formula; space group; theory; remark; atomic volume [Å³ per atom]; expt.
orthorhombic Ag3 Cu3 Ti4; Amm2, no. 38; r2SCAN meta-GGA; not the ground state; 15.5; -
tetragonal La2 Ni1 Y1; P4mm, no. 99; PET-OMat-S (machine-learned potential); -; 28.2; -
tetragonal Hf1 N5 Ti2 V2; I4/mmm, no. 139; PET-OMat-S (machine-learned potential); -; 9.8; -
tetragonal N3 Y4; I4/mmm, no. 139; DFT (PBEsol); -; 16.5; -
trigonal Ba3 Nb1 O9 Ta1 Ti1; P3m1, no. 156; r2SCAN meta-GGA; -; 13.5; -
orthorhombic Au3 Bi1 Sb1 Sn1; Cmcm, no. 63; PET-OMAD-S (machine-learned potential); -; 23.5; -
Ni2CuSb; Fm-3m; r2SCAN meta-GGA; -; 13.0; -
tetragonal ordered Pd2PtAl0.5In0.5; I4/mmm, no. 139; r2SCAN meta-GGA; -; 15.3; -
cubic ordered Ba4As2Se0.5S0.5; F-43m, no. 216; PBEsol+D3(BJ); -; 41.2; -
trigonal Al1 Co1 Ir2; P3m1, no. 156; r2SCAN meta-GGA; doubtful; 13.5; -
Ti3TaCoAl5; P4mm; r2SCAN meta-GGA; -; 15.2; -
tetragonal Ag1 La1 Ni1 Si2; P4/nmm, no. 129; r2SCAN meta-GGA; -; 17.8; -
trigonal Pd1 Pt2 Se3 Te3; P31m, no. 157; rVV10; -; 23.8; -
Cs2AgAuCl4F2; Fmmm; r2SCAN meta-GGA; -; 27.0; -
monoclinic Ge1 Mg1 Pb2 S2 Se2; C2, no. 5; HSE06 hybrid DFT; -; 24.2; -
tetragonal Ga1 Li1 Se4 Zn2; I-42m, no. 121; DFT (PBEsol); -; 22.7; -
LiZnCl3; C2/m; rVV10; -; 22.5; -
tetragonal Ag1 Al1 Hg2 Te4; I-42m, no. 121; PET-MAD-S 1.6+D3(BJ) (machine-learned potential); -; 32.5; -
ZrTi3Pt4Pd8; I4/mmm; HISS; -; 15.0; -
Na2SnCl4; Cmmm; HSE06 hybrid DFT; -; 27.8; -
orthorhombic Ag2 S2 Si1 Te2 Zn1; Fmm2, no. 42; DFT (PBEsol); -; 24.4; -
monoclinic Fe2 Mo1 Nb1 Ti2; C2/m, no. 12; MACE-MPA-0 (machine-learned potential); -; 15.2; -
trigonal Ni1 O8 Re2; P-3m1, no. 164; rVV10; -; 15.5; -
wurtzite-derived CdGeN2; -; HSE06 hybrid DFT; -; 13.1; -
monoclinic Bi1 O6 Sb1 W1; Cm, no. 8; PET-OMAD-S (machine-learned potential); -; 13.5; -
monoclinic Bi1 O2; C2/c, no. 15; r2SCAN+D3(BJ); -; 14.0; volume 13.98 Å³/atom (diffraction)
triclinic ordered Cu2SiTe2.5Se0.5; P1, no. 1; HSE06 hybrid DFT; -; 25.3; -
monoclinic Ag2 Hg2 Pd3; C2/c, no. 15; DFT (PBEsol); -; 16.6; -
orthorhombic ordered Co2VSi1.5Ge0.5; Amm2, no. 38; DFT (PBEsol); doubtful; 12.4; -
TiBr2; C2/m; CHGNet 0.3.0+D3(BJ) (machine-learned potential); -; 22.9; -
tetragonal Cu1 La1 Ni1 Si2; I-4m2, no. 119; r2SCAN+SOC; -; 16.6; -
cubic Ir2 Si1; Fm-3m, no. 225; DFT (PBEsol); -; 14.6; -